Task: estimate the DFT-HSE06 result for a sodium dopant on a platinum site in PtTe in #166 (1 in 14).
Answer: density of states within about 0.4 eV of the Fermi energy 0.392 states/eV per atom

Task: estimate the HSEsol result for a neutral Hf vacancy in HfZr2N3 in P-6m2 (48-atom cell).
Answer: density of states within about 0.4 eV of the Fermi energy 0.210 states/eV per atom

Q: What does r²SCAN+rVV10 give for a tellurium dopant on an iodine site in ICl in #63 (1 in 16)?
A: The total magnetization of the cell is 1 μB and the maximum site-projected spin moment is 0.462 μB.

Q: What does DFT-r2SCAN give for a (101̄0)-oriented surface of GaCu₄Pt in #164 (10.8 Å film)?
A: The work function Φ is 4.7 eV.

Task: estimate the HISS result for neutral interstitial hydrogen in Ga₉ZnMg₂ in #123 (24-atom cell).
Answer: density of states within about 0.4 eV of the Fermi energy 0.268 states/eV per atom

Task: estimate the DFT-r2SCAN result for a (110)-oriented surface of Au₃Hf₂ in #139 (7.3 Å film).
Answer: density of states within about 0.2 eV of the Fermi energy 0.770 states/eV per atom

Q: What does DFT (LDA) give for neutral tin on the sulfur site (site 9 of 9) in Sn₄TiS₉Se in #1 (30-atom cell)?
A: The calculated HOMO-LUMO gap is 0.000 eV.

Task: estimate the r²SCAN+D3(BJ) result for GaAgP₂Se₆ in #163.
Answer: atomic volume 23 A^3/atom
Measurements on it find a volume of 23.44 Å³/atom (diffraction).

Q: What does DFT-PBEsol give for a neutral scandium vacancy (site 2 of 2) in Sc₂S in #186 (24-atom cell, Sc-rich)?
A: The defect formation enthalpy ΔH_f is 2.3 eV.

Q: What does DFT-HSE06 give for a (110)-oriented surface of AlW₄Ta₅ in #123 (6.9 Å film)?
A: The work function Φ is 5.0 eV.

Q: What does DFT (LDA) give for a zirconium dopant on a molybdenum site (site 1 of 2) in MoN in #159 (1 in 16) (remark: doubtful: it includes the strain energy of another functional's geometry)?
A: The energy of substitution is -2.0 eV.

Q: What does r²SCAN+SOC give for a (010)-oriented surface of PdMgCa in #62 (8.6 Å film)?
A: The work function Φ is 3.3 eV.

Task: estimate the DFT-PBEsol result for a neutral silver vacancy in Zn₅AgPt₄ in #123 (40-atom cell).
Answer: density of states within about 0.4 eV of the Fermi energy 0.240 states/eV per atom

Task: estimate the MACE-MPA-0 (machine-learned potential) result for a cadmium dopant on a silver site in AlHg₂AgS₄ in #121 (1 in 5).
Answer: energy of substitution -0.4 eV

Q: What does DFT-r2SCAN give for Na substituting for Sr (10-fold site) in Sr3V2O8 in R-3m (1 in 6)?
A: The energy of substitution is 5.6 eV.

Task: estimate the DFT-HSE06 result for a (010)-oriented surface of TiSrO₃ in #11 (3.8 Å film).
Answer: average distance from each atom to its closest neighbor 1.878 Å, slab thickness d between the centres of the outermost atoms 2.224 Å and minimum nearest-neighbour distance 1.713 Å

Q: What does DFT-HSE06 give for a (100)-oriented surface of CdBa₂P₂ in #36 (4.4 Å film)?
A: The ionisation energy is 2.8 eV.

Q: What does r²SCAN+D3(BJ) give for Zr₂TeSe₃ in #31?
A: The density is 5.472 g/cm3, the average distance from each atom to its closest neighbor is 2.721 Å, the a-axis lattice constant is 3.850 Å, the unit cell dimension b is 6.639 Å, the c-axis length is 12.99 Å and the mean bond length at the Te site for 3-fold coordination is 2.903 Å.

Q: What does r²SCAN+SOC give for Zn₂Au₄LaMg in #166?
A: The density of states within about 0.4 eV of the Fermi energy is 0.401 states/eV per atom.

Q: What does DFT-r2SCAN give for a neutral Pt-on-Co antisite in Co2Pt in I4/mmm (27-atom cell)?
A: The density of states within about 0.4 eV of the Fermi energy is 0.821 states/eV per atom, the spin polarization P close to the Fermi level is -62.55 %, the total magnetization of the cell is 35.41 μB and the maximum site-projected spin moment is 1.975 μB.

Q: What does rev-vdW-DF2 give for Se₂Te in #5?
A: The median photon energy hν for optical transitions is 1.648 eV.

Q: What does DFT-HSE06 give for V₂InYO₈ in #119?
A: The calculated maximum gap around the Fermi energy is 4.174 eV and the calculated HOMO-LUMO gap is 4.174 eV.

Q: What does PBEsol+SOC give for MnUBa₂S₆ in #225?
A: The net magnetization is 0.5 μB per atom.

Task: estimate the DFT-r2SCAN result for a slab model of the (110) surface of Pd₃PtW₂ (about 9 Å thick (on the ordered crystal's own axes)).
Answer: work function Φ 5.1 eV